DFT results

| Crystal | Symmetry | System | Functional | Calculated band gap [eV] | experiment |
|---|---|---|---|---|---|
| BaGaP2O8 | C2/m | - | GGA-PBEsol | 0.00 | - |
| monoclinic ZrTa2Mo2C5 | C2/m | +1% (100) biaxial strain | GGA-PBEsol | 0.00 | - |
| Pb2P2O7 | C2/m | - | mTASK | 5.21 | - |
| NbTe | P63/mmc | -1% biaxial strain in the (11-20) plane | r²SCAN | 0.00 | - |
| tetragonal TaP | I4_1md | +2% [001] uniaxial strain | HSE | 0.00 | unstrained TaP (I41md): band gap 0 eV (metallic, no gap) |
| tetragonal Pt5CuP | P4/mmm | (001)-plane biaxial strain: +1.5%, cell clamped out of plane | GGA-PBEsol | 0.00 | - |
| SrMoS4 | I41/amd | +1.5% biaxial strain in the (001) plane | GLLB-SC | 2.18 | - |
| TaMoS2Se2 | - | isolated sheet, uniaxial strain of +4% parallel to the shortest primitive vector, no Poisson relaxation | GGA-PBEsol | 0.00 | - |